Simulation summary

formula, space group, case, measured, functional, remark, calculated band gap [eV]
ordered Mg₀.₅Cd₀.₂₅Zn₀.₂₅O, "P3m1, no. 156", "(112̄0) biaxial strain, ε = +2%", -, GW (G0W0@PBE), -, 2.0
ordered Ge₀.₁₂₅Si₀.₈₇₅C, "P3m1, no. 156", -, -, HSE06@PBE, -, 2.9
Zn3Sb2P4, P-43m, -, -, PBEsol, -, 0.0
PTaO₄, "Cmcm, no. 63", -, -, HSEsol, -, 0.0
MoSe2, -, "sheet, +1.2% uniaxial strain in its plane, at right angles to a shortest lattice vector", -, PBEsol, -, 1.5
ordered CsAuBr₁.₅Cl₁.₅, "Fmm2, no. 42", -, -, PBE, doubtful, 0.7
ordered K₀.₅Li₀.₅TaO₃, "R3, no. 146", "(0001) biaxial strain, ε = -0.75%", -, PBE, -, 3.0
orthorhombic tridymite (silicon(IV) oxide), "C222₁, no. 20", -, SiO2 (phase not stated): band gap = 9.0 eV (300 K), HSE06, -, 7.3
GePbO₂, "P4mm, no. 99", P = 3 GPa, -, PBEsol, -, 0.6
HfTeO₄, "Cmmm, no. 65", -, -, PBE, doubtful, 1.4
GeSiCSn, "P3m1, no. 156", -, -, revPBE, -, 0.0
SrPb₃, "Pm3̄m, no. 221", -, "band gap = 0 eV (a metal, no gap)", PBE+D3(BJ), -, 0.0
ordered AlIn₀.₅Ga₀.₅Se₃, "R3, no. 146", -, -, PBE, -, 0.0
moly disulfide, -, 2D slab, -, non-SCC DFTB+LJ (tight binding), -, 1.3
Si2GeO6, C2, +3% biaxial strain in the (001) plane, -, HSE06@PBE, -, 6.4
Zn2SSe, P3m1, "+1.6% biaxial strain in the (0001) plane, other dimensions held", -, LAK, -, 2.4
ordered GaP₀.₅As₀.₅, "Cm, no. 8", -, "GaP0.5As0.5 (alloy, F-43m): band gap = 2.0 eV (300 K)", HSEsol, -, 1.6
α-ditantalum carbide, "P3̄m1, no. 164", "(0001) biaxial strain, ε = -1.2%", "unstrained Ta2C (P-3m1): band gap = 0 eV (a metal, no gap)", LDA, -, 0.0
ordered PtGe₀.₂₅Si₀.₇₅, "Pm, no. 6", "(100) biaxial strain, ε = -3.6%", -, r2SCAN, -, 0.0
InAl₂P₂As, "Imm2, no. 44", keeping the GaAl₂P₂As lattice, -, HSE06@PBE, -, 1.8
beryllium difluoride, "Fm3̄m, no. 225", -, -, HSE06@PBE, -, 8.3
ordered Sn₁.₅Ge₁.₅N₄, "P6̄, no. 174", "(0001) biaxial strain, ε = -3%", -, HSE06@PBE, -, 2.2
SnZrO₃, "Pm3̄m, no. 221", P = 5 GPa, -, LDA, -, 1.7
lanthanum yttriate, "P3m1, no. 156", -, -, PBEsol0, -, 6.2